GW (G₀W₀@PBE) run on hexagonal MoSTe in P63mc, hexagonal finished: calculated energy gap = 0.73 eV
DFT (PBEsol) run on tetragonal YPO4 in I41/amd, tetragonal, in the YAsO4 lattice finished: calculated direct band gap = 5.037 eV; vs experimental value: unstrained YPO4 (I41/amd): optical gap 8.55 eV (powder, 7 K, exciton peak in VUV luminescence excitation spectrum)
DFT (PBEsol) run on rhombohedral ordered InP0.5As0.5 in R3m, rhombohedral, in the In2PSb lattice finished: mean NN distance = 2.657 Å, mean As-site bond distance (CN = 4) = 2.704 Å
BLYP run on orthorhombic Si2GeO6 in C222, orthorhombic finished: effective mass of electrons = 1.47 m₀